First-principles data

compound & space group & case & functional & calculated band gap [eV] & lab value \\
\hline
alpha-ZrSi & - & (100) facet, 7.0 Å thick & GGA-PBE & 0.00 & bulk ZrSi (B27, Pnma): band gap = 0 eV (metallic, no gap) \\
NaCl-type YSb & - & (110) facet, 6.5 Å thick & optB88-vdW & 0.00 & - \\
In8Te2Se5S & Pm & sheet, 2 layers & PBE+D3(BJ) & 0.96 & - \\
tetragonal LaYBi$_{2}$Se$_{4}$ & P4/mmm & - & LDA (VWN) & 0.00 & - \\
Si2GeSn & R3m & (11-20) surface, 4.1 Å film, hydrogen-capped & GGA-PBEsol & 1.89 & - \\
monoclinic ordered MoS$_{0.5}$Se$_{1.5}$ & P2$_{1}$/m & - & vdW-DF & 0.76 & - \\
hexagonal ordered Na$_{0.75}$Li$_{0.25}$S & P$\bar{6}$m2 & (11$\bar{2}$0) facet, 4.3 Å thick & HSE06@PBE & 2.78 & - \\
rhombohedral ordered InAl$_{0.5}$Ga$_{0.5}$O$_{3}$ & R3 & - & PBE0@PBE & 4.11 & - \\
HfTi2N3 & P-3m1 & (10-10) surface, 7.9 Å film & r²SCAN+SOC & 0.00 & - \\
Al2O3 & R-3 & - & HSE06@PBE & 7.48 & Al2O3 (phase not stated): band gap = 8.7 eV \\
thortveitite-type In$_{2}$Si$_{2}$O$_{7}$ & - & (110) facet, 15.7 Å thick & HSE06@PBE & 3.90 & - \\
tetragonal HfVO$_{4}$ & P$\bar{4}$2$_{1}$m & - & WC & 0.00 & - \\
4H-CdI$_{2}$ & - & two-dimensional (2D) nanosheet, 3 monolayers & DFT-LDA & 2.10 & bulk CdI2 (P63mc): band gap = 3.47 eV (an indirect gap, at an unstated temperature, from the absorption edge) \\
orthorhombic AgInS$_{2}$ & - & (110) facet, 10.6 Å thick & r²SCAN+rVV10 & 1.13 & bulk AgInS2 (Pna21): band gap = 2.01 eV (10 K, photoluminescence) \\
monoclinic AlInO$_{3}$ & C2/m & - & HSE06@PBE & 4.01 & - \\
tetragonal KMgAs & P4/nmm & (100) facet, 11.4 Å thick & RPBE & 0.96 & - \\
WC-type NbN & P-6m2 & (11-20) surface, 7.3 Å film & PBE+SOC & 0.00 & bulk NbN (Fm-3m): band gap = 0 eV (a metal, no gap) \\
rhombohedral ordered LiTa$_{0.5}$Nb$_{0.5}$O$_{3}$ & R3 & - & GGA-PBEsol & 3.50 & - \\
tetragonal Fe$_{6}$AlAsN$_{2}$ & I$\bar{4}$2m & - & HSEsol & 0.00 & - \\
hexagonal Hf$_{2}$S & P6$_{3}$/mmc & (10$\bar{1}$0) facet, 11.7 Å thick & revPBE & 0.00 & - \\
rhombohedral Li$_{4}$PCl & R$\bar{3}$m & - & GGA-PBE & 0.74 & - \\
NiIr & P4/mmm & (110) surface, 3.8 Å film & GGA-PBE & 0.00 & - \\
orthorhombic Ti$_{2}$Co$_{4}$AgAl & Cmmm & - & GGA-PBEsol & 0.00 & - \\
rock-salt NbC & Fm-3m & (001) surface, 4.5 Å film & GGA-PBEsol & 0.00 & bulk NbC (NaCl type, Fm-3m): band gap = 0 eV (a metal, no gap) \\